First-principles data

Ca3W2N6 (I4/mmm) (-1.2% biaxial strain in the (001) plane) was studied in DFT (r2SCAN) (remark: without LO-TO splitting), where its highest optical phonon frequency at Γ equals 933 cm^-1.
Within MACE-MPA-0 (machine-learned potential), MgRhCu2 (I4/mmm) (remark: doubtful: it relaxed to a cell whose proportions differ from the given one's by over 8%; without LO-TO splitting) is found to have a highest optical phonon frequency at Γ of 294 cm^-1.
Ba4AlGa3O10 (Fmm2) was studied in DFT (PBEsol) (remark: without LO-TO splitting), where its highest optical phonon frequency at Γ equals 699 cm^-1.
SrAuSb (P-6m2) was studied in hybrid DFT (HSE06) (remark: without LO-TO splitting), where its highest optical phonon frequency at Γ equals 154 cm^-1.
Within DFT (r2SCAN), SrMg2Bi2 (I4/mmm) (-2% biaxial strain in the (001) plane) (remark: without LO-TO splitting) is found to have a highest optical phonon frequency at Γ of 263 cm^-1.
NaSe3 (Imm2) was studied in DFT (r2SCAN) (remark: without LO-TO splitting), where its highest optical phonon frequency at Γ equals 284 cm^-1.
Within PET-OMAD-S (machine-learned potential), NaCuS (P63/mmc) (remark: without LO-TO splitting) is found to have a highest optical phonon frequency at Γ of 279 cm^-1.
ScTaO4 (C2/c) (-3.6% biaxial strain in the (001) plane, other dimensions held) was studied in PET-OMat-S+D3(BJ) (machine-learned potential) (remark: without LO-TO splitting), where its highest optical phonon frequency at Γ equals 856 cm^-1.
Within hybrid DFT (HSE06), HfTiInAl (P4mm) (remark: without LO-TO splitting) is found to have a highest optical phonon frequency at Γ of 309 cm^-1.
InAl2P3 (I-4m2) was studied in DFT (PBEsol) (remark: without LO-TO splitting), where its highest optical phonon frequency at Γ equals 428 cm^-1.
LaAg2Al3 (P6/mmm) (on the lattice of LaPd2Al3) was studied in DFT (PBEsol) (remark: without LO-TO splitting), where its highest optical phonon frequency at Γ equals 421 cm^-1.
Within EAM (force field), AgCu7 (P4/mmm) (remark: without LO-TO splitting) is found to have a highest optical phonon frequency at Γ of 260 cm^-1.
Within r2SCAN+D3(BJ), ZrPt2SSe5 (P3m1) (remark: without LO-TO splitting) is found to have a highest optical phonon frequency at Γ of 317 cm^-1.
Within PET-OMat-S (machine-learned potential), BeZn4S3Te2 (R3m) (-2% biaxial strain in the (10-10) plane) (remark: without LO-TO splitting) is found to have a highest optical phonon frequency at Γ of 508 cm^-1.
Within DFT (PBEsol), PbNb2O6 (C2/m) (remark: without LO-TO splitting) is found to have a highest optical phonon frequency at Γ of 817 cm^-1.
Within PET-OMat-S+D3(BJ) (machine-learned potential), Rb4Na2AsP (P-6m2) (remark: without LO-TO splitting) is found to have a highest optical phonon frequency at Γ of 164 cm^-1.
Within DFT (PBEsol), K4H2ClBr (P2/m) (-3% biaxial strain in the (001) plane) (remark: without LO-TO splitting) is found to have a highest optical phonon frequency at Γ of 637 cm^-1.
Within PET-OMat-S (machine-learned potential), Hg5S2Te3 (R3m) (remark: without LO-TO splitting) is found to have a highest optical phonon frequency at Γ of 235 cm^-1.
Zr6Al2P (P-62m) was studied in DFT (PBEsol) (remark: without LO-TO splitting), where its highest optical phonon frequency at Γ equals 371 cm^-1.
KScIn2I5Cl (P1) was studied in PET-MAD-S 1.6 (machine-learned potential) (remark: without LO-TO splitting), where its highest optical phonon frequency at Γ equals 286 cm^-1.
LiPd2Si (Fm-3m) was studied in hybrid DFT (HSE06) (remark: without LO-TO splitting), where its highest optical phonon frequency at Γ equals 436 cm^-1.
Within hybrid DFT (HSE06), BaInGa3 (I-4m2) (+2% biaxial strain in the (001) plane) (remark: without LO-TO splitting) is found to have a highest optical phonon frequency at Γ of 201 cm^-1.
As measured, unstrained KTaO3 (Pm-3m) has a highest zone-centre phonon of 546 cm⁻¹ (single crystal, 300 K, hyper-Raman scattering). Within DFT (r2SCAN), perovskite KTaO3 (+1.2% shear strain between [001] and [110]) (remark: without LO-TO splitting) is found to have a highest optical phonon frequency at Γ of 536 cm^-1.
Within rVV10, Mo2S2SeTe (Cm) (+2% biaxial strain in the (100) plane, other dimensions held) (remark: without LO-TO splitting) is found to have a highest optical phonon frequency at Γ of 392 cm^-1.
WOCl4 (I4) (+1% biaxial strain in the (001) plane) was studied in rVV10 (remark: without LO-TO splitting), where its highest optical phonon frequency at Γ equals 765 cm^-1.
RbO2Cl (Cmcm) (on the lattice of CsO2Cl) was studied in DFT (r2SCAN) (remark: without LO-TO splitting), where its highest optical phonon frequency at Γ equals 819 cm^-1.
BaRuAs (P4/nmm) was studied in MACE-MPA-0 (machine-learned potential) (remark: without LO-TO splitting), where its highest optical phonon frequency at Γ equals 235 cm^-1.
Within DFT (PBEsol), SrHfV2O8 (P-3m1) (remark: without LO-TO splitting) is found to have a highest optical phonon frequency at Γ of 974 cm^-1.
Within hybrid DFT (HSE06), Y2CoPtB (P4/mmm) (+3% biaxial strain in the (110) plane, other dimensions held) (remark: without LO-TO splitting) is found to have a highest optical phonon frequency at Γ of 588 cm^-1.
IrNiSi2 (Pmm2) was studied in PET-OMat-S (machine-learned potential) (remark: without LO-TO splitting), where its highest optical phonon frequency at Γ equals 379 cm^-1.
Within DFT (PBEsol), In4As2NP (Cm) (+1% uniaxial strain along [001]) (remark: without LO-TO splitting) is found to have a highest optical phonon frequency at Γ of 448 cm^-1.
LaZr2Ir2 (I4/mmm) was studied in PET-MAD-S 1.6 (machine-learned potential) (remark: without LO-TO splitting), where its highest optical phonon frequency at Γ equals 222 cm^-1.